Simulation summary

scandium(III) sulfide (Sc2S3) (Fddd) (+1.6% axial strain in the [001] direction) was studied in HSE06, where its calculated bandgap energy equals 1.97 eV. In experiments on unstrained Sc2S3 (Fddd), the band gap is 2.53 eV (powder, diffuse reflection spectroscopy). Within r²SCAN, CoAl6Ge2 (P-62m) (P-62m order with 42% unlike pairs) is found to have a calculated bandgap energy of 0.00 eV. Within PBEsol+DMFT, Nb3C4 (Immm) is found to have a calculated bandgap energy of 0.00 eV. Within LDA, AgNCO (Cm) is found to have a calculated bandgap energy of 2.20 eV. Sn2PtS3Se3 (P3m1) (-1% axial strain in the [1-100] direction) was studied in TPSSh, where its calculated bandgap energy equals 0.87 eV. Within PBEsol, lanthanum yttrium oxide (LaYO3) (P-6m2) (under biaxial strain of +0.8% in the (0001) plane) is found to have a calculated bandgap energy of 1.76 eV. CdAuF5 (P-1) was studied in GW (G₀W₀@HSE06), where its calculated bandgap energy equals 6.66 eV. Within PBEsol+DMFT, Fe2Ga2Se5 (P-3m1) (cell parameters taken from Fe2Ga2S5) is found to have a calculated bandgap energy of 0.00 eV. Within BEEF-vdW, ZrNbMn2 (I41/amd) (ferromagnetic) is found to have a calculated bandgap energy of 0.00 eV. La2Ni4GaAl3 (P-4m2) (on the lattice of La2Pt4GaAl3) was studied in HSE06, where its calculated bandgap energy equals 0.00 eV. BaTi2AlO6 (Cm) (-2% axial strain in the [001] direction) was studied in PBEsol+DMFT, where its calculated bandgap energy equals 0.98 eV. potassium hexafluorophosphate (KPF6) (R-3) (+5.4% [0001]/[11-20] shear strain) was studied in HISS, where its calculated bandgap energy equals 11.42 eV. Within LDA, In2AsSb (P4/nmm) (started as P4/nmm) is found to have a calculated bandgap energy of 0.00 eV. Measurements on InAs0.50Sb0.50 (alloy, zinc blende, F-43m) find a band gap of 0.11 eV (film, 5 K, magneto-infrared transmission). Cu2SiS3 (Imm2) was studied in r2SCAN0, where its calculated bandgap energy equals 2.01 eV. When Cu2SiS3 (phase not stated) is measured, the band gap is 2.56 eV. Hf3ZrFe4 (P4/mmm) (+3.38% shear strain between [110] and [001]) was studied in r²SCAN, where its calculated bandgap energy equals 0.00 eV. Within r2SCAN+D3(BJ), LiYBr4 (P2/m) (+2% axial strain in the [010] direction) is found to have a calculated bandgap energy of 3.47 eV.